CsCl-type MgRh [Pm-3m] by GGA-PBE -> lattice constant a 3.121 angstrom, ρ_calc 6.947 g/cm3, nearest-neighbor distance averaged over all atoms 2.703 angstrom, min. internuclear distance 2.703 angstrom [lab value: a = 3.099 Å (X-ray powder diffraction)]
TiSiC2 [P3m1], P incorporated on the C sublattice (site 2 of 6), 1 of 24 replaced by r²SCAN -> lattice constant a 3.197 angstrom, c lattice constant 16.19 angstrom, doped-site bond distance d_avg, averaged over the 4 nearest neighbours 2.301 angstrom, relative variation of the volume per atom 2.157 %
WAl12 [Im-3], In incorporated on the Al sublattice, 1 of 24 replaced by r²SCAN -> lattice constant a 7.578 angstrom, doped-site bond distance d_avg, averaged over the 11 nearest neighbours 2.897 angstrom, relative variation of the volume per atom 1.829 %
V3MoO6 [R3] by GGA-PBEsol -> lattice constant a 4.756 angstrom, c lattice constant 14.82 angstrom, ρ_calc 5.917 g/cm3, nearest-neighbor distance averaged over all atoms 1.949 angstrom, average distance between V and its 6 nearest neighbours 1.990 angstrom
NaInSe2 [R-3m] by GGA-PBEsol -> lattice constant a 3.967 angstrom, c lattice constant 20.88 angstrom, ρ_calc 5.179 g/cm3, nearest-neighbor distance averaged over all atoms 2.819 angstrom, min. internuclear distance 2.758 angstrom [lab value: a = 3.972, c = 20.89 Å (CsCl2I type)]
KLaC2O6 [Cm] by GGA-PBEsol -> lattice constant a 6.367 angstrom, cell parameter along the b axis 5.181 angstrom, c lattice constant 8.337 angstrom, ρ_calc 3.703 g/cm3, nearest-neighbor distance averaged over all atoms 1.542 angstrom, angle β between the conventional lattice vectors a and c 103.6 deg
YSc2AlN4 [R3m] by LDA -> lattice constant a 3.151 angstrom, c lattice constant 30.64 angstrom
Cd2MgZnS3Te [Pm] by r²SCAN -> lattice constant a 6.770 angstrom, cell parameter along the b axis 4.190 angstrom, c lattice constant 7.181 angstrom
Re3MoO12 [Im-3m] by LDA -> lattice constant a 7.508 angstrom
cubic mercury(II) telluride [F-43m] by GGA-PBEsol -> lattice constant a 6.507 angstrom, ρ_calc 7.912 g/cm3, nearest-neighbor distance averaged over all atoms 2.818 angstrom, min. internuclear distance 2.818 angstrom [lab value: a = 6.46 Å, density 8.07 g/cm³ (zincblende)]
titanium monosilicide (TiSi), film, in (010) orientation,, roughly 8 angstroms thick by GGA-PBE -> lattice constant a 3.655 angstrom, cell parameter along the b axis 3.810 angstrom, nearest-neighbor distance averaged over all atoms 2.641 angstrom, distance between the outermost atomic planes 6.266 angstrom
SrHfO3 [Pnma] by r²SCAN -> lattice constant a 5.798 angstrom, cell parameter along the b axis 8.164 angstrom, c lattice constant 5.768 angstrom, ρ_calc 7.641 g/cm3, nearest-neighbor distance averaged over all atoms 2.171 angstrom, min. internuclear distance 2.082 angstrom [lab value: a = 4.069 Å (perovskite, on the paper's own axes), density 7.6 g/cm³ (orthorhombic perovskite)]
Ge2SeTe [Cm] by r²SCAN -> lattice constant a 7.650 angstrom, cell parameter along the b axis 4.063 angstrom, c lattice constant 6.991 angstrom, ρ_calc 5.659 g/cm3, nearest-neighbor distance averaged over all atoms 2.667 angstrom, angle β between the conventional lattice vectors a and c 108.2 deg
CoIrCl6, Mo incorporated on the Ir sublattice in a sheet, 1 of 4 replaced by GGA-PBE -> lattice constant a 5.986 angstrom, distance between the outermost atomic planes 2.663 angstrom, doped-site bond distance d_avg, averaged over the 6 nearest neighbours 2.422 angstrom, relative variation of the area per atom 0.785 %
Si7C [P-4m2], O incorporated on the C sublattice, 1 of 4 replaced by GGA-PBEsol -> lattice constant a 3.686 angstrom, c lattice constant 10.23 angstrom, doped-site bond distance d_avg, averaged over the 4 nearest neighbours 2.327 angstrom, relative variation of the volume per atom 0.380 %
Se [P3121], I substituting for Se, 1 in 27 by GGA-PBEsol -> lattice constant a 4.035 angstrom, c lattice constant 5.226 angstrom, doped-site bond distance d_avg, averaged over the 2 nearest neighbours 2.821 angstrom, relative variation of the volume per atom 1.726 %
zirconium(III) nitride (ZrN) [P6_3/mmc] by LDA -> lattice constant a 3.144 angstrom, c lattice constant 5.407 angstrom, ρ_calc 7.552 g/cm3, nearest-neighbor distance averaged over all atoms 2.263 angstrom, min. internuclear distance 2.263 angstrom [lab value: ZrN (phase not stated): density 7.09 g/cm³ (cubic)]
vacancy-ordered double perovskite Rb2SnCl6 [Fm-3m] by r²SCAN -> lattice constant a 10.16 angstrom, ρ_calc 3.186 g/cm3, nearest-neighbor distance averaged over all atoms 2.702 angstrom, min. internuclear distance 2.447 angstrom [lab value: a = 10.12 Å (K2PtCl6 type (J11))]
ordered Mg0.5Zn0.5O [Cmmm] by GGA-PBE -> lattice constant a 7.881 angstrom, cell parameter along the b axis 7.887 angstrom, c lattice constant 3.302 angstrom
Ti2C [R-3m] by GGA-PBE -> lattice constant a 3.084 angstrom, c lattice constant 14.46 angstrom, ρ_calc 4.506 g/cm3, nearest-neighbor distance averaged over all atoms 2.115 angstrom, min. internuclear distance 2.115 angstrom
LaPt5 [P6/mmm], Cu incorporated on the Pt sublattice (6-fold site), 6.67% Cu substitution by GGA-PBE -> lattice constant a 5.441 angstrom, c lattice constant 4.409 angstrom, doped-site bond distance d_avg, averaged over the 6 nearest neighbours 2.688 angstrom, relative variation of the volume per atom -0.795 %
antimony selenide iodide (SbSeI) [Pnma], P incorporated on the Se sublattice, 1 of 8 replaced by PBE+D3(BJ) -> lattice constant a 8.640 angstrom, cell parameter along the b axis 4.069 angstrom, c lattice constant 10.40 angstrom, doped-site bond distance d_avg, averaged over the 3 nearest neighbours 2.623 angstrom, relative variation of the volume per atom -1.049 %
niobium(II) sulfide (NbS) [P-6m2], Ta incorporated on the Nb sublattice, 25% Ta substitution by r²SCAN -> lattice constant a 3.292 angstrom, c lattice constant 3.312 angstrom, doped-site bond distance d_avg, averaged over the 6 nearest neighbours 2.517 angstrom, relative variation of the volume per atom -0.337 %
Ga2AlAs3 [P3m1] by GGA-PBEsol -> lattice constant a 4.023 angstrom, c lattice constant 9.849 angstrom, ρ_calc 4.706 g/cm3, nearest-neighbor distance averaged over all atoms 2.461 angstrom, min. internuclear distance 2.459 angstrom